Crystal	Symmetry	Case	Method	Remark	Result	lab value
rhombohedral GeSiO3	R-3, #148	-	WC	-	calculated Eg (direct) 3.905 eV	-
Zr3TiO8	P-43m	-1.6% biaxial strain in the (001) plane	HSE	-	calculated Eg (direct) 5.206 eV	-
chalcopyrite SnMgP2	-	+3.6% uniaxial strain along [110]	r²SCAN	-	calculated Eg (direct) 1.626 eV	-
beta-GaN	-	-	HSE	-	calculated Eg (direct) 3.004 eV	band gap = 3.28 eV (zinc blende, direct)
LaYMo2N6	Pm	+1.2% uniaxial strain along [001]	M06-HF	-	calculated Eg (direct) 7.875 eV	-
orthorhombic ordered Mg0.5Zn0.5Te	Pmc2_1, #26	+1.2% biaxial strain in the (100) plane	HSE	-	calculated Eg (direct) 2.430 eV	-
monoclinic CaS2	C2/c, #15	-	SOGGA11-X	-	calculated Eg (direct) 4.463 eV	-
triclinic SnAg2BeTe3Se	P1, #1	-	r²SCAN	-	calculated Eg (direct) 0.740 eV	-
orthorhombic Ga2In3PAs4	Imm2, #44	-	HSE	-	calculated Eg (direct) 0.706 eV; hole effective mass (harmonic mean over directions) 0.109 m_e	-
Mg2STe	R-3m	-	DFT-LDA	doubtful: the gap is so narrow that the bands may be crossed or inverted	calculated Eg (direct) 0.876 eV	-
monoclinic Mg3SSeTe	Cm, #8	-	r2SCAN+D4	-	calculated Eg (direct) 2.685 eV	-
tetragonal Cu2SrTe2	I4/mmm, #139	+1.2% uniaxial strain along [100]	LDA (VWN)	-	calculated Eg (direct) 0.334 eV	-
tetragonal PtSeO4	I-4, #82	-	TM	-	calculated Eg (direct) 1.456 eV	-
monoclinic Rb2K2CsF5	C2/m, #12	-	DSH	-	calculated Eg (direct) 11.68 eV	-
GaAl5SbAs5	P3m1	-1.5% biaxial strain in the (0001) plane	HSE	-	calculated Eg (direct) 1.019 eV; elastic strain energy 5.589 meV atom⁻¹; half-trace of the in-plane stress tensor (compression negative) -2.552 GPa	-
rhombohedral TaRb3SeTe3	R3m, #160	-	GGA-PBEsol	-	calculated Eg (direct) 1.436 eV	-
trigonal K2FrF3	P-3m1, #164	+2.4% uniaxial strain along [0001], other dimensions held	HSE	-	calculated Eg (direct) 7.064 eV; elastic strain energy 1.682 meV atom⁻¹; longitudinal stress in uniaxial tension (+) or compression (−) 0.986 GPa	-
rhombohedral SbGaF6	R-3, #148	on the lattice of SbAlF6	M06	-	calculated Eg (direct) 6.269 eV	-
CdMg3S4	Pmm2	-	HSE	-	calculated Eg (direct) 3.662 eV	-
rhombohedral Sn4S6SeTe	R3m, #160	-	B1WC	-	calculated Eg (direct) 1.065 eV	-
trigonal AlInSc2N4	P3m1, #156	on the lattice of Sc2GaAlN4	GGA-PBEsol	-	calculated Eg (direct) 2.000 eV	-
monoclinic Pb3MgS4	C2/m, #12	-	HSE	-	calculated Eg (direct) 1.867 eV	-
tetragonal Al4As2PSb	I-4, #82	on the lattice of Ga4As2PSb	MS1	-	calculated Eg (direct) 1.569 eV	-
SiP	R-3m	-	HSE06+D3(BJ)	-	calculated Eg (direct) 2.748 eV	SiP (Cmc21): band gap = 1.71 eV